According to PBE0@PBE, Zr3N2O3 in Cmcm (+0.5% uniaxial strain along [001]) has a theoretical min. direct gap of 5.200 eV.

According to PBE, ordered Al0.25Ga0.75N in P3m1 (-1.5% uniaxial strain along [11-20]) has a theoretical min. direct gap of 2.407 eV. Experiment gives Al0.25Ga0.75N (alloy, P63mc) a band gap of 3.95 eV (film, 106 nm, 300 K, spectroscopic ellipsometry).

At the revPBE level, a two-dimensional structure of BiSb5Te9 (+2% uniaxial strain in its plane, at right angles to a shortest lattice vector, other dimensions held) shows a theoretical min. direct gap of 0.882 eV.

According to HSE06@PBE, CuAu-ordered GaP0.5As0.5 has a theoretical min. direct gap of 1.927 eV. As measured, GaP0.5As0.5 (alloy, F-43m) has a smallest direct gap of 2.04 eV (polycrystal, 1e+17 carriers per cm³, 300 K, electroreflectance).